Computed values

When Mn$_2$CoIn in No. 216 is calculated with PBEsol+DMFT, the long-time d-shell moment in the paramagnet (maximum over sites) is 3.264 μ_B and the largest instantaneous d-electron local moment is 3.487 μ_B. When InAlPAs in No. 156 is calculated with DFT (r2SCAN), the volume per atom is 24 Å³/atom. When Ca$_3$La$_6$BC$_2$Ge$_3$ in No. 12 is calculated with DFT (r2SCAN), the electronic DOS in a window of about ±0.4 eV centered on the Fermi energy is 0.422 states/eV per atom. When Fe$_2$Mo in No. 194 is calculated with DFT (PBEsol) (remark: doubtful), the volume per atom is 12 Å³/atom. We ran MACE-MPA-0 (machine-learned potential) on MnFe$_2$ in No. 63 and found that its volume per atom is 10 Å³/atom. In the lab, unstrained CdSnP2 (chalcopyrite, I-42d) shows a band gap of 1.17 eV (direct, lowest interband transition A). When cadmium tin phosphide chalcopyrite (-1.5% (001) biaxial strain) is calculated with HSEsol, the theoretical VBM–CBM gap is 1.2 eV. We ran DFT (PBEsol) on Cu$_5$Zn$_4$In in No. 123 (uniaxially strained by +0.8% along [110]) and found that its theoretical VBM–CBM gap is 0.0 eV. When ZrSe$_2$O$_6$ in No. 164 is calculated with G0W0+BSE, the ground-state direct-exciton binding energy is 0.757 eV, the lowest bright exciton energy is 5.456 eV and the refractive index at 589 nm including excitonic effects is 2.011. We ran PET-OMat-S (machine-learned potential) on Rb4KNaLi2Te4 in I-42m and found that its volume per atom is 38 Å³/atom. We ran DFT (PBEsol) on Fe3Co2 in P-3m1 (-3% biaxial strain in the (0001) plane) and found that its volume per atom is 12 Å³/atom. We ran OFR2 on Ge$_3$Sc$_2$Se$_2$Te$_4$ in No. 160 and found that its electronic DOS in a window of about ±0.4 eV centered on the Fermi energy is 0.206 states/eV per atom. We ran GW (G₀W₀@r²SCAN) on Cd5Mg3S7Te in Cm and found that its absorption edge at α = 10 μm⁻¹ is 4.152 eV, its reflectance (589 nm) is 14.89 %, its real refractive index (589 nm) is 2.257, its optical constant k at λ = 589 nm is 0.000, its real refractive index (193 nm) is 2.463 and its optical constant k at λ = 193 nm is 1.319. We ran SevenNet-0 (machine-learned potential) on Sc$_4$S in No. 64 and found that its volume per atom is 23 Å³/atom. We ran hybrid DFT (HSE06) on MnHgTe$_2$ in No. 166 (noncollinear tetrahedral spin configuration) and found that its theoretical VBM–CBM gap is 0.0 eV. When IrWO$_4$ in No. 109 is calculated with r²SCAN+rVV10, the electronic DOS in a window of about ±0.4 eV centered on the Fermi energy is 0.457 states/eV per atom. In the lab, SnS2 (P-3m1) at ambient pressure shows a refractive index of 2.85 (in the basal plane). When 4H-SnS2 in P63mc (at 8 GPa) is calculated with r²SCAN+D3(BJ), the absorption edge at α = 10 μm⁻¹ is 2.548 eV, the reflectance (589 nm) is 29.52 %, the real refractive index (589 nm) is 3.378, the optical constant k at λ = 589 nm is 0.060, the real refractive index (193 nm) is 2.793 and the optical constant k at λ = 193 nm is 2.764. When ZrPt$_7$ in No. 225 is calculated with DFT (r2SCAN), the a is 7.975 angstrom, the volumetric mass density is 19.08 g/cm^3, the avg. NN distance r$_{NN}$ is 2.820 angstrom, the min. Pt–1NN distance is 2.820 angstrom and the distance from platinum to the furthest atom in its first coordination sphere is 2.820 angstrom. When CdHgMgTe$_3$ in No. 107 (under 1 GPa pressure) is calculated with vdW-DF-C09, the volume per atom is 27 Å³/atom. When Au$_2$CdSiSe$_2$Te$_2$ in No. 42 is calculated with DFT (r2SCAN), the formation energy is -0.2 eV atom⁻¹. We ran PET-OMat-S (machine-learned potential) on Ru$_4$CoPtAl$_6$ in No. 123 and found that its formation energy is -0.7 eV atom⁻¹. We ran PBE0-1/3 on Ba$_2$UCdO$_6$ in No. 225 and found that its theoretical VBM–CBM gap is 5.4 eV. When MoCr$_4$Al in No. 216 is calculated with DFT (PBEsol), the ν (Hill average) is 0.309, the longitudinal wave velocity of the polycrystalline aggregate is 7.223 km/s, the shear sound speed (polycrystalline) is 3.796 km/s and the θ$_D$^el is 544.9 K. We ran hybrid DFT (HSE06) on MgHg$_2$ZnSe$_4$ in No. 39 and found that its theoretical VBM–CBM gap is 1.3 eV. When CaIn$_2$Te$_4$ in No. 97 is calculated with DFT (PBEsol), the formation energy is -0.6 eV atom⁻¹. When SrMoS$_3$ in No. 221 (under 3 GPa pressure) is calculated with HSE03, the theoretical VBM–CBM gap is 0.0 eV. We ran hybrid DFT (HSE06) on Ca$_2$Ag$_2$ZrSe$_4$S in No. 8 and found that its volume per atom is 24 Å³/atom. We ran PET-MAD-S 1.6 (machine-learned potential) on Ir$_8$Te$_5$S$_7$ in No. 1 (-2.4% (001) biaxial strain) and found that its volume per atom is 18 Å³/atom. When ZrSeTe in No. 12 (+1.6% [010] uniaxial strain, lateral dimensions fixed) is calculated with SOGGA, the electronic DOS in a window of about ±0.2 eV centered on the Fermi energy is 0.139 states/eV per atom. Measurements on unstrained ZnGeAs2 (I-42d) find a band gap of 1.15 eV. We ran hybrid DFT (HSE06) on chalcopyrite zinc germanium arsenide (uniaxially strained by +1.6% along [100]) and found that its theoretical VBM–CBM gap is 1.0 eV. Experimentally, C2H3N (P21/c) has a highest zone-centre phonon of 3000 cm⁻¹ (81 K, infrared transmission). When C2H3N in P21/c is calculated with rVV10 (remark: without LO-TO splitting), the highest optical phonon frequency at Γ is 3037 cm^-1. When Sr4HgPb2 in R-3m is calculated with SevenNet-l3i5 (machine-learned potential), the volume per atom is 39 Å³/atom. When Y$_2$Ga$_3$ in No. 63 is calculated with DFT (r2SCAN), the bulk elastic modulus is 77 GPa.